Calculated properties

compound; space group; case; theory; remark; highest Γ-point phonon frequency [cm⁻¹]; observed
orthorhombic Y-Pt-Cu compound Y2Pt2Cu; Immm, orthorhombic; -; PET-OMat-S (machine-learned potential); without LO-TO splitting; 206; -
MgNb2Ir3; P4/mmm; -; DFT-PBEsol; without LO-TO splitting; 316; -
rhombohedral La-Fe-Bi compound La3FeBi; R3m, rhombohedral; +1% (0001) biaxial strain; DFT-r2SCAN; without LO-TO splitting; 132; -
rhombohedral Zn2Ga2O5 (zinc gallium oxide); R3m, rhombohedral; -3% (10-10) biaxial strain; MACE-MPA-0 (machine-learned potential); without LO-TO splitting; 630; -
trigonal ordered AlAs0.25Sb0.75; P3m1, trigonal; -; PET-OMAD-S (machine-learned potential); without LO-TO splitting; 344; -
trigonal AcF2I; P-3m1, trigonal; under uniaxial strain of -1.6% in the [1-100] direction; HSE06+D3(BJ); without LO-TO splitting; 346; -
Au3Ag2; C2/m; +2.4% biaxial strain in the (001) plane; DFT-r2SCAN; without LO-TO splitting; 145; -
orthorhombic perovskite NbKO3; -; +2.4% (001) biaxial strain; DFT-r2SCAN; without LO-TO splitting; 581; unstrained NbKO3 (orthorhombic perovskite, Amm2): highest zone-centre phonon 602 cm⁻¹ (ceramic, 300 K, Raman scattering)